SevenNet-l3i5 (machine-learned potential) gives Ag<sub>3</sub>Au<sub>5</sub>Al<sub>6</sub> in Amm2 a volume of 17.2 Å³ per atom.
In experiments on Sc2Si2O7 (C2/m) at ambient pressure, the volume is 11.47 Å³/atom (diffraction). r2SCAN meta-GGA predicts that thortveitite (Sc<sub>2</sub>Si<sub>2</sub>O<sub>7</sub>) in C2/m (P = 7.5 GPa) has a volume of 11.1 Å³ per atom.